First-principles data

[DFT-PBE] ordered LiTa0.5Nb0.5O3 (R3), R3 atomic arrangement with 25% mixed pairs: atomic volume = 11.5 Å3/atom
[DFT (LDA)] Pb6S3SeTe2 (C2/m), -0.5% biaxial strain parallel to (100): atomic volume = 27.1 Å3/atom
[DFT-PBEsol] LaVO3 (Imma): atomic volume = 11.8 Å3/atom; vs expt.: LaVO3 (Pnma): volume = 12.08 Å³/atom (diffraction)
[PET-OMat-S+D3(BJ) (machine-learned potential)] ordered ZnS0.75Se0.25 (P3m1): atomic volume = 20.3 Å3/atom
[AM05] VO2 (vanadium dioxide) (Fm-3m): atomic volume = 8.6 Å3/atom; vs expt.: VO2 (P21/c): volume = 9.84 Å³/atom (diffraction)
[PET-OMAD-S (machine-learned potential)] Hf5TiN6 (P4/mmm): atomic volume = 11.1 Å3/atom
[DFT-PBEsol] LiCu2F5 (Cmcm): atomic volume = 12.0 Å3/atom
[PET-MAD-S 1.6 (machine-learned potential)] B1 gallium antimonide: atomic volume = 23.6 Å3/atom
[PBE+U] CoNiSnO4 (Imma): atomic volume = 11.8 Å3/atom
[PET-MAD-S 1.6 (machine-learned potential)] RuAl2 (I4/mmm): atomic volume = 13.8 Å3/atom
[PET-OMat-S (machine-learned potential)] EuMg2Sb2 (P-3m1), P = 6 GPa: atomic volume = 26.5 Å3/atom; vs expt.: EuMg2Sb2 (P-3m1) at ambient pressure: volume = 29.49 Å³/atom (diffraction)
[PET-MAD-S 1.6 (machine-learned potential)] MgAg2In (Fm-3m), uniaxially strained by -4.5% along [111]: atomic volume = 18.3 Å3/atom
[SevenNet-l3i5 (machine-learned potential)] chalcopyrite magnesium silicon nitride (I-42d), P = 5 GPa: atomic volume = 10.5 Å3/atom
[DFT (LDA)] Pb3SSe2 (C2/m), +3.6% biaxial strain parallel to (001): atomic volume = 27.0 Å3/atom
[DFT-PBEsol] CaTi2SnO6 (Fm-3m): atomic volume = 11.6 Å3/atom
[DFT-PBEsol] ordered Sn0.875Si0.125 (P3m1): atomic volume = 32.8 Å3/atom
[DFT-PBE] ordered HfGe0.5Si0.5O4 (I-4), +1.5% biaxial strain parallel to (110): atomic volume = 10.4 Å3/atom
[MACE-MPA-0 (machine-learned potential)] CsScPBr (R3m): atomic volume = 30.9 Å3/atom
[DFT-PBEsol] TbAg2Ga (Fm-3m), uniaxially strained by -0.8% along [001]: atomic volume = 19.1 Å3/atom
[PET-OMAD-S+D3(BJ) (machine-learned potential)] ordered AlSe0.75S0.25 (P3m1): atomic volume = 22.6 Å3/atom
[DFT-PBEsol] LaBiAl2O6 (R32), +1% biaxial strain parallel to (0001): atomic volume = 11.0 Å3/atom
[DFT-PBEsol] PtAg4 (Immm): atomic volume = 16.2 Å3/atom
[PET-OMat-S (machine-learned potential)] AgCuS (silver copper sulfide) (Cmcm), -1.5% biaxial strain parallel to (001): atomic volume = 18.6 Å3/atom; vs expt.: unstrained AgCuS (Cmcm): volume = 18.00 Å³/atom (diffraction)
[DFT-r2SCAN] TiWC (P3m1): atomic volume = 12.5 Å3/atom